{"compound": "LiZnN", "space_group": "F4̄3m", "method": "the RPA on the volume (on PBEsol's orbitals)", "V_0 (RPA) [Å3/atom]": 9.89, "experiment": "volume 9.67 Å³/atom (diffraction)"}
{"compound": "Ba₂Sr₅I₁₂", "space_group": "P3̄m1", "method": "r²SCAN", "ρ [g/cm^3]": 3.85, "signed distance to the hull of all other phases (positive above) [meV atom⁻¹]": 61, "atomization energy per atom [eV per atom]": 3.31, "DOS at E_F [per eV per atom]": 0.11}
{"compound": "Li₇Zr₂Tl₃", "space_group": "I4/mmm", "method": "r²SCAN", "E_form [eV per atom]": -0.12}
{"compound": "Cu₃TaTe₄", "space_group": "P4̄3m", "method": "r²SCAN", "calculated minimum vertical gap between the valence and conduction bands [eV]": 1.78}